Calculated properties

r²SCAN+rVV10 predicts that ZnCaO2 in #115 has a calculated band gap of 1.44 eV.

PBEsol predicts that alpha-GaF3 has a calculated band gap of 4.44 eV. Experimentally, it has a band gap of 9.8 eV.

PBE0 predicts that Al2Ga3Sb5 in #119 has a calculated band gap of 1.34 eV. Measurements on Al0.4Ga0.6Sb (alloy, F-43m) find a band gap of 1.16 eV (300 K, cast ingot, p-type 8.6e17 to 2.8e18 cm-3, optical).

PBEsol predicts that ZnCdEu2 in #123 (at a pressure of 2 GPa) has a calculated band gap of 0.00 eV.

rev-vdW-DF2 gives NbPI in #187 (using the CrPI cell parameters) a calculated band gap of 0.00 eV.

PBEsol gives CGeSi in #74 a calculated band gap of 0.00 eV.

r2SCAN predicts that HgCdSe2 in #160 (remark: doubtful: the gap is so narrow that the bands may be crossed or inverted) has a calculated band gap of 0.14 eV.

PBEsol+D3 gives AlGa3As3Sb in #8 (strained +3.6% in shear between [010] and [100]) a calculated band gap of 0.41 eV.

HSE06+D3(BJ) gives GaInBi2 in P3m1 a calculated band gap of 0.00 eV.

SCAN gives an isolated sheet of BSb a calculated band gap of 0.43 eV.

PBE gives GeSi3O8 in #65 (-3% (010) biaxial strain) a calculated band gap of 4.23 eV.

PBE gives WHfO4 in #7 (-0.5% (001) biaxial strain) a calculated band gap of 0.00 eV.

PBE+D3(BJ) gives B2NP in Cm (-1.2% uniaxial strain along [001]) a calculated band gap of 0.00 eV.

HSE06@PBE predicts that CdBaAsF in #129 has a calculated band gap of 1.65 eV.

PBE predicts that SnRu2PbO6 in #123 has a calculated band gap of 0.00 eV.

PBE predicts that Co6MoTi in #123 has a calculated band gap of 0.00 eV.

LDA predicts that Nb2Ta2Si3Ge in #6 (+1.5% (001) biaxial strain) has a calculated band gap of 0.00 eV.

HSE06@PBE predicts that AlGaInN3 in #8 has a calculated band gap of 2.33 eV.

PBEsol predicts that Zr4CP4 in I4/mmm (+0.75% biaxial strain in the (001) plane) has a calculated band gap of 0.00 eV.

PBE predicts that GeNiSi in F-43m (+2% biaxial strain in the (001) plane) has a calculated band gap of 0.00 eV.

PBE predicts that V2WNbO8 in #10 (+2% [100] uniaxial strain, lateral dimensions fixed) has a calculated band gap of 0.00 eV.

PBEsol gives PbCdSSe in #160 (using the MgPbSSe cell parameters) a calculated band gap of 0.41 eV.

PBE predicts that villiaumite (NaF) (-1% (111) biaxial strain) has a calculated band gap of 6.14 eV. Measurements on unstrained NaF (Fm-3m) find a band gap of 11.5 eV (approximate value).

HSE06 predicts that Zr2GeSiO8 in #119 has a calculated band gap of 6.38 eV.

WC gives Nb8CN7 in #164 (strained +1.5% in shear between [1-100] and [0001]) a calculated band gap of 0.00 eV.

r²SCAN+rVV10 gives TiSnPb2O6 in #123 a calculated band gap of 2.17 eV.

SCC-DFTB (tight binding) gives hexagonal diamond Si in #194 (-1% [1-100] uniaxial strain) a calculated band gap of 1.24 eV. Experimentally, unstrained Si (4-layer polytype, P63/mmc) has a band gap of 1.2 eV (optical transmission).

HSE06 predicts that ZnAl2S4 in Fd-3m has a calculated band gap of 3.43 eV. Experiment gives it a band gap of 3.42 eV (spinel).

HSE06 gives CrAlO3 in #161 a calculated band gap of 4.60 eV.

revPBE+D3 gives Al2InAs3 in #156 a calculated band gap of 0.87 eV.

r²SCAN+D3(BJ) gives Na3AsP2H18 in P-3m1 (+1.5% biaxial strain in the (10-10) plane) a calculated band gap of 0.38 eV.

PBE predicts that Ni3PdSi4 in #26 has a calculated band gap of 0.00 eV.